First-principles data

| formula | space group | case | method | cell volume per atom [Å^3/atom] | measured |
|---|---|---|---|---|---|
| Cr₂Mn₃Al | No. 123 | under biaxial strain of +1.5% in the (001) plane | DFT (r2SCAN) | 11.4 | - |
| HZO (HfZrO₄) | No. 7 | - | hybrid DFT (HSE06) | 11.6 | - |
| LuHfSbO₆ | No. 149 | - | vdW-DF2 | 13.8 | - |
| Pd | Fm-3m | +3.6% uniaxial strain along [110] | EAM (force field) | 14.8 | unstrained Pd (Fm-3m): volume 14.75 Å³/atom (diffraction) |
| WP2 | Cmc21 | -2% biaxial strain in the (001) plane | DFT-PBEsol | 14.1 | unstrained WP2 (Cmc21): volume 14.64 Å³/atom (diffraction) |
| CsHSe₃ | No. 4 | - | DFT-PBEsol | 30.0 | - |
| ZnHg3Te4 | Amm2 | - | DFT (r2SCAN) | 33.7 | - |
| CuAsSe | No. 164 | - | DFT-PBEsol | 21.1 | CuAsSe (Pbcn): volume 21.29 Å³/atom (diffraction) |
| CdRh₂Zn | No. 225 | - | DFT (LDA) | 14.2 | - |
| Ti₄TaW₃Al₂ | No. 99 | - | MACE-MPA-0 (machine-learned potential) | 16.4 | - |
| GaAl₂N₃ | No. 44 | uniaxial [001] strain of +0.75% | DFT (r2SCAN) | 10.8 | - |
| CaAg3Si2 | P6/mmm | - | DFT-PBEsol | 18.7 | - |